Computed values

Cs₆Sb₂Se₇ (P1̄) | DD-RSH-CAM | calculated band gap by DD-RSH-CAM: 3.02 eV
YNi₃B₂ (P6/mmm) | r2SCAN | bulk modulus: 202 GPa
Mg12AsTe10Br (P-42m) | r²SCAN+rVV10 | shear modulus: 13 GPa | Young's modulus: 34 GPa
Pb4Mg2Nb3SbO20 (Amm2) | r2SCAN | energy of formation: -1.95 eV per atom
MgW₂N₄ (R3̄m) | r2SCAN | energy of formation: -0.77 eV per atom
Ni₁₅MnO₁₆ (P1̄) | r²SCAN+U | volume: 9.2 Å³ per atom
Ti₂Rh₃Ga (C2/m) | PBEsol | bulk modulus: 214 GPa
AgTi3Se6 (P-31m) | r2SCAN (remark: the magnetic order is undecided) | largest atomic moment: 0.24 μB | magnetisation: 0.00 T | lead of parallel spins over the best other order: -1 meV per magnetic atom
CaAl₄ (110) (I4/mmm) | r2SCAN | surface energy: 0.85 J/m²
Y2BiO2 (P-3m1) | r2SCAN | shear modulus: 27 GPa | Young's modulus: 73 GPa
alpha-VTeO₄ | r²SCAN+D4 | volume: 13.1 Å³ per atom [expt.: volume 13.41 Å³/atom (diffraction)]
Ca₂Co₁₄B (P4₂/mnm) | r2SCAN | volume: 12.7 Å³ per atom
Ba₂SrTi₂O₇ (112̄0) (R3̄m) | HSE06, with the vacuum from r²SCAN | electron affinity by HSE06: 1.61 eV | ionisation energy by HSE06 at the most stable face: 6.74 eV
TlPb₇Te₈ (Fm3̄m) | r²SCAN+rVV10 | volume: 33.9 Å³ per atom
ThTe₂ (thorium ditelluride) (P3̄m1) | r²SCAN+U+rVV10 | volume: 40.0 Å³ per atom
CuMgBe2AlO5 (R3m) | r2SCAN | bulk modulus: 181 GPa
K₃Au (Cmcm) | r²SCAN+rVV10 | density: 2.84 g/cm³ | cohesive energy: 1.76 eV/atom | states at Fermi level: 0.343 per eV per atom
CsCd₄As₃ (P4/mmm) | r²SCAN+rVV10 | density: 6.14 g/cm³ | energy above competing phases: -12 meV/atom | cohesive energy: 2.27 eV/atom
BaPdGe (P213), (410) surface | r2SCAN | surface energy: 0.90 J/m²
CuTcO₄ (Fd3̄m) | r²SCAN+U+rVV10 | calculated band gap: 2.01 eV
ScNbC2 (R-3m) | r2SCAN | shear modulus: 175 GPa | Young's modulus: 421 GPa
W₂Au (Cmme) | OFR2 | density: 19.36 g/cm³ | states at Fermi level: 0.49 per eV per atom
Ti₂₀Ga₇Sn₈ (C2/m), Nᵢ | r2SCAN | binding energy of one added N atom: 2.85 eV | volume that one added N atom takes up: -1.6 Å³ | change of the cell's net moment with one N atom added: -0.28 μB
Cs₄CoFe₄AlGe₆O₂₄ (P1̄) | r²SCAN+U | volume: 17.5 Å³ per atom
WRu₂Zn (Fm3̄m) | PBEsol | bulk modulus: 286 GPa
YZrCN (P4/mmm) | r2SCAN | shear modulus: 151 GPa | Young's modulus: 361 GPa
Li29Zn2O(CN2)15(NH2) (P1) | r2SCAN | bulk modulus: 49 GPa
Ti4Co9Al3 (P4/mmm) | r2SCAN | density: 6.80 g/cm³ | energy above competing phases: 24 meV/atom | cohesive energy: 4.98 eV/atom | states at Fermi level: 0.43 per eV per atom
CsMgSb (P4/nmm), temperature: 300 | r2SCAN | lattice thermal conductivity in its best direction at 300 K by the Boltzmann equation in r2SCAN: 2.83 W/(m K) | mean lattice thermal conductivity with one isotope of each element at 300 K by the Boltzmann equation in r2SCAN: 2.17 W/(m K) | share of the heat-carrying phonons' scattering that is by four-phonon collisions at 300 K by the Boltzmann equation in r2SCAN: 11.0 % | free path beyond which half of the heat is carried at 300 K by the Boltzmann equation in r2SCAN: 24.5 nm | lattice thermal conductivity along a at 300 K by the Boltzmann equation in r2SCAN: 2.83 W/(m K) | lattice thermal conductivity along b at 300 K by the Boltzmann equation in r2SCAN: 2.83 W/(m K)
cuprite (cuprous oxide) | r²SCAN+U+rVV10 | net moment: 0.00 μB per atom
Ta₄MoS₁₀ (Cm) | r²SCAN+rVV10 | density: 6.56 g/cm³ | energy above competing phases: -2 meV/atom | cohesive energy: 5.84 eV/atom | states at Fermi level: 0.23 per eV per atom
Dy₂Ir₃Ga₉ (Cmcm) | r2SCAN (remark: 4f moments left out) | net moment: 0.00 μB per atom